Computed values

PBEsol gives Cs<sub>2</sub>AgBiCl<sub>6</sub> double perovskite a unit-cell parameter a of 10.67 Å, a density of 4.344 g/cm^3 and a mean nearest-neighbour distance of 2.873 Å. In experiments on Cs2AgBiCl6 (Fm-3m), a = 10.793 Å (293 K, diffraction).
PBEsol predicts that face-centered cubic Re has a unit-cell parameter a of 3.880 Å, a density of 21.17 g/cm^3 and a mean nearest-neighbour distance of 2.744 Å. In experiments on Re (hcp, P63/mmc), the density is 21.02 g/cm³ (293 K).
PBEsol gives rock-salt NaCl in Fm-3m a unit-cell parameter a of 5.604 Å, a density of 2.206 g/cm^3, a mean nearest-neighbour distance of 2.802 Å and a mean Na–neighbor distance (6 nearest neighbors) of 2.802 Å. As measured, NaCl (Fm-3m) has a = 5.64 Å (halite) and a density of 2.165 g/cm³ (halite, 298 K).
PBEsol gives Ti<sub>2</sub>CGe MAX phase (external pressure of 9 GPa) a unit-cell parameter a of 3.002 Å, a unit-cell parameter c of 12.69 Å, a density of 6.045 g/cm^3, a mean nearest-neighbour distance of 2.226 Å, a d<sub>min</sub>(Ge–first shell) of 2.665 Å and a largest Ge–ligand distance in the first coordination shell of 3.002 Å. Experiment gives Ti2CGe (H-phase, P63/mmc) at ambient pressure a density of 5.64 g/cm³ (X-ray density, X-ray diffraction). Experiment gives Ti2CGe (P63/mmc) at ambient pressure a = 3.079 Å (powder).
PBEsol gives GaAl<sub>2</sub>PAs<sub>2</sub> in I-4m2 a unit-cell parameter a of 3.969 Å, a unit-cell parameter c of 16.76 Å, a density of 3.830 g/cm^3 and a mean nearest-neighbour distance of 2.417 Å.
PBE+D3(BJ) predicts that GaBP<sub>2</sub> in R3m has a unit-cell parameter a of 3.506 Å, a unit-cell parameter c of 17.61 Å, a density of 3.786 g/cm^3, a mean nearest-neighbour distance of 2.067 Å, a d<sub>min</sub>(B–first shell) of 1.952 Å and a largest B–ligand distance in the first coordination shell of 2.111 Å.
PBEsol predicts that chalcopyrite NaPN<sub>2</sub> (biaxial ε<sub>∥</sub> = +4.5%, (001) plane) has a unit-cell parameter a of 5.198 Å, a unit-cell parameter c of 6.672 Å, a density of 3.020 g/cm^3, a mean nearest-neighbour distance of 1.875 Å, a d<sub>min</sub>(P–first shell) of 1.663 Å and a largest P–ligand distance in the first coordination shell of 1.663 Å. In experiments on unstrained NaPN2 (I-42d), a = 4.972, c = 6.976 Å (quoted from Landskron et al.).
PBEsol gives rutile SnO<sub>2</sub> in P4<sub>2</sub>/mnm (biaxial ε<sub>∥</sub> = +1.5%, (001) plane) a unit-cell parameter a of 4.842 Å, a unit-cell parameter c of 3.181 Å, a density of 6.710 g/cm^3, a mean nearest-neighbour distance of 2.071 Å, a d<sub>min</sub>(O–first shell) of 2.071 Å and a largest O–ligand distance in the first coordination shell of 2.098 Å. Experimentally, unstrained SnO2 (P42/mnm) has a = 4.737, c = 3.186 Å (powder, Guinier X-ray diffraction) and a density of 6.95 g/cm³ (298 K).
r²SCAN predicts that MgCN<sub>2</sub> in R-3m (biaxial ε<sub>∥</sub> = +1.2%, (0001) plane) has a unit-cell parameter a of 3.295 Å, a unit-cell parameter c of 14.08 Å, a density of 2.422 g/cm^3, a mean nearest-neighbour distance of 1.472 Å, a d<sub>min</sub>(N–first shell) of 1.227 Å and a largest N–ligand distance in the first coordination shell of 1.227 Å. Experiment gives unstrained MgCN2 (R-3m) a = 3.273, c = 14.128 Å (powder X-ray diffraction).
PBEsol gives L12-ordered Au<sub>3</sub>Cu a unit-cell parameter a of 3.974 Å, a density of 17.31 g/cm^3 and a mean nearest-neighbour distance of 2.810 Å. Experimentally, it has a = 4.088 Å (diffraction).
PBE+D3(BJ) predicts that orthorhombic SiS2 in Ibam (+1.2% biaxial strain in the (100) plane) has a unit-cell parameter a of 5.343 Å, a cell parameter along the b axis of 9.637 Å, a unit-cell parameter c of 5.589 Å, a density of 2.128 g/cm^3, a mean nearest-neighbour distance of 2.146 Å and a d<sub>min</sub>(S–first shell) of 2.146 Å. Experiment gives SiS2 (Ibam) a = 5.564 Å (structure determination, on the paper's own axes). Experiment gives unstrained SiS2 (orthorhombic, Ibam) a density of 2.04 g/cm³.
PBEsol gives HfSiC<sub>2</sub> in P3m1 (external pressure of 4 GPa) a unit-cell parameter a of 3.334 Å, a unit-cell parameter c of 5.267 Å, a density of 7.553 g/cm^3, a mean nearest-neighbour distance of 1.931 Å, a d<sub>min</sub>(C–first shell) of 1.841 Å and a largest C–ligand distance in the first coordination shell of 2.208 Å.